DFT results

| Formula | Space group | System | Theory | Remark | Result | observed |
|---|---|---|---|---|---|---|
| Rb3WO3F3 | R3 | +4.5% shear strain between [1-100] and [11-20] | r2SCAN | - | static ε$_r$ 7.6 | - |
| Ta2Nb2CN | P3m1 | +1% biaxial strain in the (11-20) plane | PBEsol | without LO-TO splitting | highest phonon wavenumber at q = 0 (without LO–TO splitting) 654 1/cm | - |
| cubic iridium platinum silicide (IrPt$_3$Si$_8$) | Pm-3m | - | vdW-DF2 | without LO-TO splitting | highest phonon wavenumber at q = 0 (without LO–TO splitting) 361 1/cm | - |
| tetragonal gadolinium tin carbide (GdSnC) | P4/nmm | cell parameters taken from GdSnO | MACE-MPA-0 (machine-learned potential) | - | lowest optical phonon frequency at Γ (imaginary shown as negative) -76.82 1/cm | - |
| rhombohedral HgInSbSe | R3m | cell parameters taken from HgInAsSe | r2SCAN | - | average nearest-neighbor distance 2.613 Å; mean Sb-site bond distance (CN = 4) 2.684 Å | - |
| Sr3YAl8 | P3m1 | - | PBEsol | - | near-Fermi-level density of states (DOS, window half-width ≈ 0.4 eV) 0.546 states/eV per atom | - |
| NaLi2Zr3Rh3Sn3 | Imm2 | - | PBEsol+DMFT | - | long-time d-shell moment in the paramagnet (maximum over sites) 0.044 Bohr magnetons; largest unscreened (instantaneous) d-shell local moment 1.188 Bohr magnetons | - |
| H6O2ICl | R3m | - | r2SCAN+D3(BJ) | - | CBM effective mass 0.38 m_e | - |
| trigonal intermetallic CaLa$_3$Al$_8$ | P3m1 | - | PBEsol | - | near-Fermi-level density of states (DOS, window half-width ≈ 0.4 eV) 0.601 states/eV per atom; G$_H$ 40.45 GPa; polycrystalline Young's modulus (Hill) 101.1 GPa; elastic modulus C$_{11}$ 130.4 GPa; elastic modulus C$_{12}$ 35.11 GPa; elastic modulus C$_{13}$ 44.96 GPa | - |
| spinel zinc gallate | - | - | PET-OMat-S (machine-learned potential) | without LO-TO splitting | highest phonon wavenumber at q = 0 (without LO–TO splitting) 659 1/cm | highest zone-centre phonon 706 cm⁻¹ (powder, Raman) |
| RbCsMgBr2Cl2 | I4mm | - | LDA (VWN) | doubtful: it includes the strain energy of another functional's geometry | mixing energy relative to RbCsMgCl$_4$ and RbCsMgBr$_4$ in the I4mm structure -22.93 meV per atom | - |
| trigonal calcium tin sulfide (Ca$_2$SnS$_3$) | P-3m1 | - | PET-MAD-S 1.6 (machine-learned potential) | - | compression modulus 59 GPa | - |